DFT results

Compound, Symmetry, System, lab value, Method, Result
magnesium sulfide, No. 186, -, -, HSE06@PBE, calculated smallest direct gap 4.496 eV
Cu2ZnGeSe4, Pmn21, -, "Cu2ZnGeSe4 (I-4): band gap 1.38 eV (powder, diffuse reflectance)", SCAN0, calculated smallest direct gap 1.831 eV
Sn₄Hg₂S₃Te₃, No. 6, pressurized to 1 GPa, -, HSE06, calculated smallest direct gap 1.065 eV
C₁₀H₁₆O₅, No. 1, pressurized to 0.5 GPa, -, LDA, calculated smallest direct gap 5.367 eV
ordered Hf₀.₁₂₅Ti₀.₈₇₅O₂, No. 1, uniaxial strain ∥ [001]: -2%, -, PBEsol, calculated smallest direct gap 2.371 eV
RbK₂Cu₃Sb₂, No. 166, -, -, HSE06, calculated smallest direct gap 1.823 eV; shear modulus (Hill average) 10.43 GPa; Young's modulus (Hill average) 26.65 GPa; elastic constant C11 33.64 GPa; elastic constant C12 10.88 GPa; elastic constant C13 13.63 GPa
PPbF7, P-1, -, -, B3LYP, calculated smallest direct gap 7.546 eV
ScB₃N₄, No. 8, -, -, ωB97X, calculated smallest direct gap 6.392 eV